First-principles data

ZrCe2O6 (P2_1/m, No. 11) was studied in DFT-HSE06, where its calculated direct band gap equals 3.51 eV.
MgGd2O2Se2 (R-3m, No. 166) was studied in DFT-r2SCAN, where its calculated direct band gap equals 2.60 eV.
zinc-blende gallium phosphide (F-43m, No. 216) was studied in DFT-HSE06, where its calculated direct band gap equals 2.87 eV. In the lab, it shows a smallest direct gap of 2.88 eV.
KMgBi (Pnma) was studied in DFT-HSE06, where its calculated direct band gap equals 0.69 eV and its calculated SOC-corrected band gap equals 0.09 eV. In experiments on KMgBi (P4/nmm), the band gap is 0.02 eV (single crystal, 5.2 K, scanning tunnelling spectroscopy).
Within r2SCAN+U, wadsleyite-type manganese orthogermanate is found to have a calculated direct band gap of 1.07 eV and a calculated SOC-corrected band gap of 1.06 eV.
Within DFT-HSE06, HfRb2SI4 (P4/mmm, No. 123) is found to have a calculated direct band gap of 2.86 eV and a calculated SOC-corrected band gap of 2.72 eV.
Ga5AgSe8 (P1, No. 1) was studied in DFT-HSE06, where its calculated direct band gap equals 1.65 eV and its calculated SOC-corrected band gap equals 1.58 eV.
V3Al2Ag3O12 (Ia-3d, No. 230) was studied in DFT-HSE06, where its calculated direct band gap equals 3.48 eV and its calculated SOC-corrected band gap equals 3.41 eV.
ordered Sn0.5Si0.5 (F-43m, No. 216) was studied in DFT-r2SCAN, where its calculated direct band gap equals 1.02 eV.
Within DFT-HSE06, V4CrAl4Ga2SiO24 (P1, No. 1) is found to have a calculated direct band gap of 3.06 eV.
Within DFT-HSE06, LuLi6N3 (R-3m, No. 166) is found to have a calculated direct band gap of 1.54 eV, a calculated SOC-corrected band gap of 1.49 eV, a theoretical density of 3.91 g cm⁻³ and an energy relative to competing phases of 75 meV atom⁻¹.
Within DFT-HSE06, Al2AuCuO4 (P-6m2, No. 187) is found to have a calculated direct band gap of 2.83 eV and a calculated SOC-corrected band gap of 2.12 eV.
Be4As2O (I-42d, No. 122) was studied in DFT-HSE06, where its calculated direct band gap equals 1.01 eV and its calculated SOC-corrected band gap equals 1.01 eV.
LiGaTe2 (lithium gallium telluride) (Pna2_1, No. 33) was studied in DFT-HSE06, where its calculated direct band gap equals 2.64 eV and its calculated SOC-corrected band gap equals 2.09 eV. In the lab, LiGaTe2 (chalcopyrite, I-42d) shows a band gap of 2.31 eV.
Within DFT-HSE06, GaKGeSe4 (I-4, No. 82) is found to have a calculated direct band gap of 2.78 eV and a calculated SOC-corrected band gap of 2.72 eV. In the lab, GaKGeSe4 (monoclinic) shows a band gap of 2.32 eV.
Within DFT-HSE06, Ag2Nb2MoO8F2 (Aem2) is found to have a calculated direct band gap of 2.67 eV and a calculated SOC-corrected band gap of 2.56 eV.
Ni2CaO4 (Pbcm, No. 57) was studied in DFT-HSE06, where its calculated direct band gap equals 2.26 eV, its theoretical density equals 5.23 g cm⁻³ and its energy relative to competing phases equals 68 meV atom⁻¹.
Within DFT-HSE06, russellite bismuth tungstate is found to have a calculated direct band gap of 3.37 eV and a calculated SOC-corrected band gap of 3.35 eV.
ordered CaHg2.5Cd2.5O6HCl (R3m, No. 160) was studied in HSE06+D3, where its calculated direct band gap equals 1.18 eV, its calculated SOC-corrected band gap equals 1.21 eV, its theoretical density equals 7.03 g cm⁻³ and its energy relative to competing phases equals 23 meV atom⁻¹.
Within DFT-HSE06, YRbTe4 (P4/nbm, No. 125) is found to have a calculated direct band gap of 1.59 eV and a calculated SOC-corrected band gap of 0.64 eV.
Mg3ZnTe4 (P-43m) was studied in DFT-r2SCAN, where its calculated direct band gap equals 2.42 eV.
Within DFT-HSE06, CsTeOF5 (P1) is found to have a calculated direct band gap of 5.07 eV and a calculated SOC-corrected band gap of 5.04 eV.
Within DFT-HSE06, Al3Sc2La3O12 (Ia-3d, No. 230) is found to have a calculated direct band gap of 5.36 eV, a calculated SOC-corrected band gap of 5.34 eV, a theoretical density of 5.05 g cm⁻³ and an energy relative to competing phases of 9 meV atom⁻¹.
GaAuO2 (P6_3/mmc, No. 194) was studied in r2SCANh, where its calculated direct band gap equals 2.74 eV, its calculated SOC-corrected band gap equals 0.93 eV, its theoretical density equals 10.39 g cm⁻³ and its energy relative to competing phases equals 0 meV atom⁻¹.
Within DFT-HSE06, WZnN2 (R3m, No. 160) is found to have a calculated direct band gap of 2.53 eV and a calculated SOC-corrected band gap of 0.59 eV.
KBaO2H (Cmcm, No. 63) was studied in DFT-HSE06, where its calculated direct band gap equals 3.98 eV.
Within DFT-HSE06, AlZn2Ag3Li2F12 (I4_1/a, No. 88) is found to have a calculated direct band gap of 3.86 eV.
Cd5Al6O14 (Cmc21) was studied in DFT-HSE06, where its calculated direct band gap equals 3.46 eV.
Within DFT-HSE06, CrTeO6 (P21) is found to have a calculated direct band gap of 2.99 eV and a calculated SOC-corrected band gap of 2.95 eV.
H2Si2O3 (hydrogen silsesquioxane) (R3m, No. 160) was studied in DFT-HSE06, where its calculated direct band gap equals 8.18 eV.
Re2HfN6 (C2/c, No. 15) was studied in DFT-HSE06, where its calculated direct band gap equals 2.08 eV and its calculated SOC-corrected band gap equals 1.83 eV.
K2ReO3 (Immm) was studied in DFT-HSE06, where its calculated direct band gap equals 1.94 eV.